* MoZrTi₂Si₄ in Pmmm: r2SCAN electronic density of states near the Fermi level (within about 0.2 eV) 0.437 states/eV per atom
* ScFeGe in P-62m, +1% biaxial strain in the (10-10) plane: PBE electronic density of states near the Fermi level (within about 0.2 eV) 1.001 states/eV per atom, spin polarisation in the vicinity of the Fermi level -47.27 %, largest local spin magnetic moment μ_spin 2.090 μ_B, strain-induced change in total energy 1.479 meV atom⁻¹, ⟨σ∥⟩ (tension positive) 1.646 GPa; vs expt.: ScFeGe (P-62m): ordered moment 0.53 μB (for Fe, at 4 K, by neutron diffraction, on a single crystal)